LDA run on trigonal Te [P3121] finished: volume = 31.1 Å³ per atom [measured: volume 33.94 Å³/atom (diffraction)]
PBE run on CaFeOS [Cmc21], at 8 GPa finished: net magnetic moment = 0.00 μB per atom
LDA run on PdCo5 [P-6m2, #187], +2.4% biaxial strain in the (11-20) plane, other dimensions held finished: density of states within about 0.2 eV of the Fermi level = 1.024 states/eV per atom, spin polarisation near the Fermi level = -65.65 %, largest spin moment on one atom = 1.734 μB
rev-vdW-DF2 run on MoReSe4 [P-6m2, #187] finished: formation energy = -0.38 eV per atom
PBEsol+U run on NiAlF5 [C2/m, #12], +1.6% biaxial strain in the (001) plane, other dimensions held finished: calculated band gap = 4.18 eV
PBEsol run on Ta3W2C5 [R-3m], +3% biaxial strain in the (0001) plane, other dimensions held (remark: doubtful) finished: density of states within about 0.2 eV of the Fermi level = 0.377 states/eV per atom
PBEsol run on LaAlSc2O6 [P3m1, #156] finished: mean electron effective mass = 1.88 electron masses
SCAN run on SnGe3Te4 [Cm, #8] finished: calculated band gap = 0.37 eV
PBE run on NiPt3Pd2Au2 [Fmm2], +0.75% biaxial strain in the (010) plane finished: longest distance from Ni to its first shell of neighbours = 2.887 Å, strain normal to the (010) plane = -0.692 %
PBE run on AlIn [P4/mmm, #123], +4.5% uniaxial strain along [001] (remark: without LO-TO splitting) finished: highest zone-center phonon frequency = 188 cm⁻¹
B3LYP run on Cd3HgSTe3 [Pmm2, #25] finished: calculated band gap = 1.19 eV
WC run on NaLiS2 [P63/mmc, #194], +3% biaxial strain in the (0001) plane finished: calculated smallest direct gap = 1.056 eV
PBEsol run on LiIn [Pm-3m, #221] finished: density = 5.433 g/cm³, mean distance to the nearest neighbour = 2.891 Å, lattice constant a = 3.339 Å, mean distance from the In site to its 8 nearest neighbours = 2.891 Å [measured: LiIn (Fd-3m): density 5.158 g/cm³ (single crystal, 293 K)]
optB88-vdW run on ScInAl2N4 [I-4, #82] finished: formation energy = -1.26 eV per atom
PBEsol run on cadmium gallium oxide [R3m, #160], +1.5% shear strain between [1-100] and [0001] finished: energy relative to the unstrained cell = -0.092 meV/atom, shear stress = -0.057 GPa
CHGNet 0.3.0 (machine-learned potential) run on GeSiO4 [I41md, #109], -0.5% biaxial strain in the (001) plane finished: energy relative to the unstrained cell = 0.519 meV/atom, mean in-plane stress, positive in tension = -1.986 GPa